| compound | symmetry | case | experiment | method | mean atomic volume [Å³/atom] |
|---|---|---|---|---|---|
| CdMg$_{3}$O$_{4}$ | P3m1 | - | - | PET-OMat-S (machine-learned potential) | 13.4 |
| L10 PtZn | P4/mmm | +0.5% (001) biaxial strain | unstrained PtZn (P4/mmm): volume 14.40 Å³/atom (diffraction) | PBE | 14.6 |
| Hf$_{3}$Zr$_{5}$N$_{8}$ | P-6m2 | uniaxial [0001] strain of +1.5% | - | LDA | 11.5 |
| RbAg3BrICl2 | P4/mmm | - | - | PBEsol | 26.9 |